With r²SCAN, we obtain for CsBF4 in I41/amd a volume per atom of 17.0 Å^3/atom. As measured, CsBF4 (Pnma) has a volume of 18.14 Å³/atom (diffraction). Calculations on FeMn₂O₃ in C2/m with r²SCAN+U yield a volume per atom of 10.7 Å^3/atom. With r²SCAN+rVV10, we obtain for Hf₂BF₂ in R3̄m (NM calculation) a volume per atom of 13.8 Å^3/atom. Calculations on CuK₃Cl₅ in C2/c with r²SCAN+rVV10 yield a volume per atom of 26.0 Å^3/atom. Calculations on ReLuK₂H₆ in Fm3̄m with r²SCAN+rVV10 yield a volume per atom of 12.2 Å^3/atom. Calculations on LuB₂C₂ in Pbam (NM calculation) with r²SCAN yield a volume per atom of 9.9 Å^3/atom. Experimentally, LuB2C2 (P4/mbm) has a volume of 9.76 Å³/atom (diffraction). With HSE, we obtain for AlAuHf in F4̄3m a volume per atom of 20.4 Å^3/atom. With r²SCAN, we obtain for cubic elpasolite LaLiCs₂Br₆ a volume per atom of 36.3 Å^3/atom. Calculations on WV₂Ti in F4̄3m with r²SCAN yield a volume per atom of 15.0 Å^3/atom. With r²SCAN, we obtain for Sb2S3 in C2 a volume per atom of 31.9 Å^3/atom. As measured, Sb2S3 (Pnma) has a volume of 24.30 Å³/atom (diffraction). With r²SCAN+U, we obtain for NiGdBa₂O₆ in Fm3̄m a volume per atom of 14.0 Å^3/atom. With r²SCAN, we obtain for PdK₂Te₂ in Immm a volume per atom of 32.8 Å^3/atom. With r²SCAN, we obtain for Os₂HfSc in Fm3̄m a volume per atom of 16.7 Å^3/atom. Calculations on CaY2I6 in P312 with r²SCAN+rVV10 yield a volume per atom of 38.6 Å^3/atom. With GGA-PBEsol, we obtain for WVNaO₆ in Cm a volume per atom of 12.9 Å^3/atom. With r²SCAN+rVV10, we obtain for LiOsWO6 in P42nm a volume per atom of 10.7 Å^3/atom. Calculations on CaBiF7 in P21212 with r²SCAN yield a volume per atom of 15.0 Å^3/atom. Calculations on FeCoRb₂S₄ in C2 with r²SCAN yield a volume per atom of 26.8 Å^3/atom. Calculations on K3Cu6S7 in P-4m2 with r²SCAN yield a volume per atom of 19.5 Å^3/atom. With r²SCAN+U, we obtain for Sr5V2P2O6 in P63/mmc a volume per atom of 21.1 Å^3/atom. Calculations on SnSrF₆ in R3̄ with r²SCAN yield a volume per atom of 19.8 Å^3/atom. With HSE, we obtain for eitelite Na₂MgC₂O₆ a volume per atom of 10.5 Å^3/atom. In experiments on Na2MgC2O6 (R-3), the volume is 10.54 Å³/atom (diffraction). With r²SCAN+U, we obtain for VRa₂Si₂O₇Br in P4bm a volume per atom of 16.1 Å^3/atom. With HSE06+D3, we obtain for CrSc₂FeN₄ in C2 a volume per atom of 9.9 Å^3/atom.